Rb2KSnF6 (R-3m); r²SCAN; average volume per atom: 21.1 Å³/atom
RaGa2SiSe6 (P1); r²SCAN+rVV10; average volume per atom: 26.6 Å³/atom
CaLaIn2 (P4/mmm); r²SCAN; average volume per atom: 29.6 Å³/atom
K3Cu3P2 (R-3m); r²SCAN; average volume per atom: 23.1 Å³/atom [observed: volume = 23.53 Å³/atom (diffraction)]
BaTiCuAs2 (I-4m2); r²SCAN; average volume per atom: 22.6 Å³/atom
La2Ru5B4 (Fmmm); r²SCAN; average volume per atom: 14.4 Å³/atom
ZnMnGa4Se8 (C2); r²SCAN+rVV10; average volume per atom: 24.1 Å³/atom
RuS2 (ruthenium disulfide) (Pnnm); r²SCAN; average volume per atom: 15.4 Å³/atom [observed: RuS2 (Pa-3): volume = 14.72 Å³/atom (diffraction)]
LiAgCoCl6 (C2/c); r²SCAN+U; average volume per atom: 21.0 Å³/atom
Ti5Ni6Al (Immm); r²SCAN; average volume per atom: 13.0 Å³/atom
RbPbNbSe4 (P21/m); r²SCAN+rVV10; average volume per atom: 32.1 Å³/atom
LiTl3U2S6 (C2/m); r²SCAN+rVV10; average volume per atom: 25.5 Å³/atom
HfZr2NiIr2Al3 (Amm2); r²SCAN; average volume per atom: 16.7 Å³/atom
C20H16N6O8S2 (P-1); r²SCAN+rVV10; average volume per atom: 9.8 Å³/atom
CsMgPuF6 (Imma); r²SCAN+U; average volume per atom: 16.9 Å³/atom
MnZn7 (Fm-3m); r²SCAN; average volume per atom: 13.9 Å³/atom